Within PET-OMat-S (machine-learned potential), MoNiGeSi in P2<sub>1</sub>/m, #11 is found to have a bulk modulus K of 155 GPa.

IrCo<sub>7</sub> in Fmmm, #69 was studied in PET-OMat-S (machine-learned potential), where its bulk modulus K equals 162 GPa.

Within SevenNet-l3i5 (machine-learned potential), Cu<sub>2</sub>AlGaO<sub>4</sub> in P-3m1, #164 is found to have a bulk modulus K of 164 GPa.

Experimentally, C (Fd-3m) has a bulk modulus of 443 GPa (diamond, 298 K). Within PBE, diamond (carbon) is found to have a bulk modulus K of 430 GPa.

Al3P2As in Imm2 was studied in LDA, where its bulk modulus K equals 85 GPa.

InGa<sub>2</sub>N<sub>3</sub> in P6<sub>3</sub>mc, #186 was studied in GFN1-xTB (tight binding), where its bulk modulus K equals 91 GPa.

Measurements on TaN (P-62m) find a bulk modulus of 288 GPa (powder, synchrotron X-ray diffraction in a diamond anvil cell). Within PBE, ε-tantalum nitride in P-62m, #189 is found to have a bulk modulus K of 307 GPa.

Experimentally, PbO (massicot, Pbcm) has a bulk modulus of 23 GPa (compression). lead(II) oxide in Fm-3m, #225 was studied in PBE+U, where its bulk modulus K equals 84 GPa.